First-principles data

Cu₅Pt₄Rh in C2/m | GGA-PBEsol | cell volume per atom 13.2 Å³/atom
hexagonal lanthanum oxysulfide, +1.5% (0001) biaxial strain | LDA | cell volume per atom 19.3 Å³/atom [expt.: unstrained La2O2S (P-3m1): volume = 19.70 Å³/atom (diffraction)]
Se₃Sn₄Ta₄Te in I4mm, -1% (001) biaxial strain | rVV10 | cell volume per atom 24.0 Å³/atom
WSBr4 in P-1 | PET-OMat-S+D3(BJ) (machine-learned potential) | cell volume per atom 28.5 Å³/atom [expt.: WSBr4 (P21/c): volume = 29.21 Å³/atom (diffraction)]
ScAgLi2 in Fm-3m | SevenNet-l3i5 (machine-learned potential) | cell volume per atom 17.6 Å³/atom
AuRh₇ in Fm3̄m, uniaxial strain ε = +1.2% along [110] | GGA-PBEsol | cell volume per atom 14.0 Å³/atom
PtSiS in Pca21 | MACE-MPA-0 (machine-learned potential) | cell volume per atom 16.7 Å³/atom
AgFe2SbTe4 in I-42m | SevenNet-l3i5 (machine-learned potential) (remark: not the ground state; doubtful: it relaxed to a cell whose proportions differ from the given one's by over 8%) | cell volume per atom 28.0 Å³/atom
AlCd₄Hf₅ in P4/mmm, +1% (001) biaxial strain | HISS | cell volume per atom 20.7 Å³/atom
GaPtTi₄ in I422 | r²SCAN | cell volume per atom 16.7 Å³/atom
AuGaHg₂S₄ in I4̄2m | PET-MAD-S 1.6 (machine-learned potential) | cell volume per atom 23.6 Å³/atom
F₄HLi₅ in C2/m | PET-MAD-S 1.6 (machine-learned potential) | cell volume per atom 8.0 Å³/atom
In6PAs5 in C222, +1% biaxial strain in the (100) plane | GGA-PBEsol | cell volume per atom 27.8 Å³/atom
CdSe₂Te in C2/m | optB88-vdW | cell volume per atom 27.7 Å³/atom
As₃Ga₄Sb in Cm, uniaxial strain ε = -1.5% along [001] | MACE-MPA-0 (machine-learned potential) | cell volume per atom 25.1 Å³/atom
Pt₅Yb in P6/mmm, uniaxial strain ε = +0.8% along [0001] | MACE-MPA-0 (machine-learned potential) | cell volume per atom 18.5 Å³/atom
IrNi in I4₁/amd | r²SCAN | cell volume per atom 12.4 Å³/atom
VMo6Cr in Cmmm | vdW-DF2 | cell volume per atom 15.9 Å³/atom
Al₂Ni₇ in P3̄m1 | GGA-PBEsol | cell volume per atom 10.9 Å³/atom
O (oxygen) in P4₂/mnm, P = 6 GPa | LDA | cell volume per atom 10.7 Å³/atom
SSn₅Te₄ in Imm2, P = 8 GPa | SG4 | cell volume per atom 25.8 Å³/atom
HgMgSe₂ in P4̄m2 | r²SCAN | cell volume per atom 27.9 Å³/atom
FeGaMn₆N₂ in Fm3̄m | r²SCAN (remark: doubtful) | cell volume per atom 12.2 Å³/atom
Ge₂N₂O in Cmc2₁ | GGA-PBEsol | cell volume per atom 13.8 Å³/atom [expt.: volume = 13.68 Å³/atom (diffraction)]
C₇H₅Br₂NO₂ in P1̄, uniaxial strain ε = -1% along [010] | r2SCAN+rVV10 | cell volume per atom 11.8 Å³/atom [expt.: unstrained C7H5Br2NO2 (P-1): volume = 12.35 Å³/atom (293 K, diffraction)]
BaI₆SrTl₂ in R3 | PET-MAD-S 1.6+D3(BJ) (machine-learned potential) | cell volume per atom 48.8 Å³/atom
BaCa₅O₆ in C2/m, +1.5% (001) biaxial strain | r²SCAN | cell volume per atom 15.4 Å³/atom
AgCdInSe₃ in Cm, Cm ordering, 57% unlike pairs | SevenNet-l3i5+D3(BJ) (machine-learned potential) | cell volume per atom 28.1 Å³/atom
CuIn2AsSe2 in I-4m2 | LDA | cell volume per atom 24.6 Å³/atom
Cd₅Hg₂STe₆ in Cm, -1.2% (001) biaxial strain | GGA-PBEsol | cell volume per atom 32.2 Å³/atom
W2Mo2Se3Te5 in Cm, at 8 GPa | rev-vdW-DF2 | cell volume per atom 20.8 Å³/atom
Cd₄Ge₃Sr in P4/mmm | HSE12s+SOC | cell volume per atom 23.9 Å³/atom